First-principles data

Formula  Space group  System  Method  Remark  Result  experiment
C3Si  P-4m2  +1.5% isotropic strain within the (001) plane  LDA  -  energy relative to the unstrained structure 6.862 meV/atom; mean in-plane stress σ∥ (positive = tensile) 8.993 GPa  -
HfO6Sr2Ti  P4/mmm  under uniaxial strain of -1% in the [100] direction  GLLB-SC  doubtful  harmonic average of the effective mass of holes over crystal directions 1.500 m0  -
BaO6PbZr2  Pmm2  -  PBEsol  -  unit-cell edge length a 4.163 Å; b-axis lattice constant 8.320 Å; unit cell dimension c 4.201 Å; theoretical density 7.110 g cm⁻³; mean NN distance 2.177 Å  -
LiAlBr4 (lithium tetrabromoaluminate)  P-4m2  -  PBE+D3  without LO-TO splitting  ω_max(Γ) 335 1/cm  -
ClH2Li2Sb  Pm  -  PBE  -  harmonic average of the effective mass of holes over crystal directions 0.466 m0  -
InTe (indium monotelluride)  P6_3/mmc  -  PBE  doubtful  DOS within ~0.2 eV of EF 0.543 states/eV per atom; average vF 4.920 10⁵ m/s  -
GaAlN2  P3m1  -1.6% biaxial strain in the (11-20) plane  PBE  -  lowest zone-centre optic mode frequency (negative when imaginary) 114.7 1/cm; relative permittivity εr (electronic contribution, averaged over directions) 5.127; isotropically averaged refractive index n(λ → ∞) 2.264  Al0.5Ga0.5N (alloy, P63mc): electronic permittivity 4.4 (film, in the basal plane, infrared ellipsometry)
3R-tungsten disulfide  -  -  r2SCAN+D3(BJ)  -  harmonic average of the effective mass of holes over crystal directions 0.640 m0  WS2 (single layer, P63/mmc): hole mass 0.39 m_e (monolayer, film, 300 K, parabolic fit of ARPES bands)
Nb2O5  Cm  -  PBE  -  volume 13.1 Å³ per atom  Nb2O5 (C2/c): volume 11.91 Å³/atom (diffraction)
wurtzite gallium nitride  -  uniaxial ε_[11-20] = +1.5%, ε⊥ = 0  vdW-DF-cx  -  lowest zone-centre optic mode frequency (negative when imaginary) 135.5 1/cm  -
Rb2CdHfSe4  P-6m2  -  PET-OMat-S (machine-learned potential)  -  heat of formation -0.82 eV/atom  -
wurtzite cadmium sulfide  P6_3mc  -2.4% isotropic strain within the (0001) plane  PET-MAD-S 1.6+D3(BJ) (machine-learned potential)  -  energy relative to the unstrained structure 8.090 meV/atom; mean in-plane stress σ∥ (positive = tensile) -2.137 GPa  -